Calculated properties

* tetra-auricupride (AuCu): EAM (force field) V/N 14.4 Å³ per atom; vs lab value: volume = 14.39 Å³/atom (diffraction)
* CaCdGeP2 [P63mc]: r2SCAN V/N 23.3 Å³ per atom
* monoclinic tungsten diphosphide, +1% biaxial strain in (010), no Poisson relaxation: PBEsol DOS within ~0.2 eV of EF 0.283 states/eV per atom, ΔE vs. the undeformed cell 4.987 meV atom⁻¹, ⟨σ∥⟩ (tension positive) 5.420 GPa
* ordered GaTe0.5S0.5 [P4/mmm]: PBEsol DOS within ~0.2 eV of EF 0.320 states/eV per atom, average Fermi velocity 9.400 10⁵ m/s
* CrB-type calcium monosilicide, P = 8 GPa: LDA calculated energy gap 0.00 eV
* Fe2O9SrTa2 [Cmc21]: PBE+U V/N 14.8 Å³ per atom
* Ge6Si5Sn [C2], +2% uniaxial strain parallel to [010]: PBEsol electron effective mass m* 0.26 m0
* α-Si3N4 [P31c], -0.5% uniaxial strain along [0001]: PBEsol (remark: doubtful) hole effective mass mh* harmonically averaged over directions 1.357 m0
* indium monotelluride (InTe) [C2/m], using the InSe cell parameters: optB88-vdW minimum optical phonon frequency ω_min at the Γ point (imaginary modes negative) 38.38 cm-1
* ordered KTa0.5Nb0.5O3 [Pm], under biaxial strain of -1.5% in the (001) plane: PBEsol (remark: doubtful) electron effective mass m* 0.40 m0
* ordered Zr0.25Ti0.75Si0.5Ge0.5 [Pmm2]: PBEsol DOS within ~0.2 eV of EF 0.482 states/eV per atom
* AuSbTe2 [R3m], under biaxial strain of -1.5% in the (0001) plane: PET-MAD-S 1.6 (machine-learned potential) V/N 27.2 Å³ per atom
* ordered Ba0.75Sr0.25Te [Pm-3m]: PBEsol calculated energy gap 1.48 eV
* Cl4CsSc [P42/nmc], under biaxial strain of -1% in the (001) plane: rev-vdW-DF2 hole effective mass mh* harmonically averaged over directions 1.959 m0
* O3RuTi [R3c]: r2SCAN formation energy per atom -2.27 eV atom⁻¹
* ordered Ba0.5Sr0.5ZrO3 [Pmm2]: SevenNet-l3i5+D3(BJ) (machine-learned potential) V/N 14.9 Å³ per atom